First-principles data

Hf2As3 [P4/nmm] | r2SCAN meta-GGA | shear modulus: 64 GPa | Young's modulus: 156 GPa
Ge2As2S7 [P-1] | r2SCAN meta-GGA | total magnetic moment per atom: 0.00 μB per atom
rhombohedral Si3C2N6 [R-3c, no. 167] | HSE06 hybrid DFT | formation energy from the elements: -0.25 eV per atom
antifluorite Be2Si, no spin | r2SCAN meta-GGA | formation energy from the elements: 0.25 eV per atom
CaGd2BeAl2Si2O12 [I41/acd] | r2SCAN meta-GGA | bulk modulus: 177 GPa
Y5Si3 [P63/mcm] | r2SCAN+rVV10 | hyperbolic bandwidth: 0.00 eV | metric chroma (C*): 3 | L*: 73 | color coordinate a*: 3 | CIELAB yellow-blue coordinate b*: -2 | smallest principal plasma frequency ħω_p: 1.74 eV
La8LuSc5Al2O24 [P-1] | r2SCAN meta-GGA | high-frequency relative permittivity: 4.55 | lowest Γ-point optical vibrational wavenumber: 64 cm^-1 | highest phonon frequency at Γ with the non-analytical term correction: 706 cm^-1 | average frequency of the IR-active modes: 140 cm^-1
tetragonal In4Tl2GeSe8 [P4, no. 75] | r2SCAN+rVV10 | total magnetic moment per atom: 0.00 μB per atom
protoenstatite (magnesium metasilicate) | r2SCAN meta-GGA (remark: without LO-TO splitting) | highest Γ-point phonon frequency: 1158 cm^-1 [experiment: MgSiO3 (R-3): highest zone-centre phonon = 802 cm⁻¹ (powder, 293 K, Raman spectroscopy)]
orthorhombic In4Te2S [P2_12_12, no. 18], temperature: 300, doping: 19 | r2SCAN's bands with HSE06's correction to the gap (with spin-orbit coupling) | theoretical band gap with SOC (negative for band overlap): 0.72 eV
monoclinic ZnSb2 [P2_1/c, no. 14], temperature: 300 | derived from AMSET without the carriers' screening of phonons (r2SCAN's bands fitted to HSE06's, with spin-orbit coupling), and from the phonons' Boltzmann equation (r2SCAN+rVV10) | maximum p-type thermoelectric figure of merit at 300 K (calculated κ_L): 0.13
Ti2GaC MAX phase [P63/mmc] | r2SCAN meta-GGA | formation energy from the elements: -0.85 eV per atom
hexagonal Nb3ZrO6 [P6_322, no. 182], (11-21) surface | r2SCAN meta-GGA | surface energy σ: 1.56 J m-2
orthorhombic Ba5K2Sb3As [Cmcm, no. 63] | HSE06 hybrid DFT | theoretical band gap E_g: 1.04 eV
trigonal NbSr2Li3P4 [P-3m1, no. 164] | r2SCAN meta-GGA | volume per atom: 22.3 Å³ per atom
orthorhombic GeSbTe [Pnna, no. 52], temperature: 600, bands: hse06, carriers: electrons, doping: 19 | strained cells' levels (r2SCAN, without spin-orbit coupling) | CBM deformation potential E_def: 2.1 eV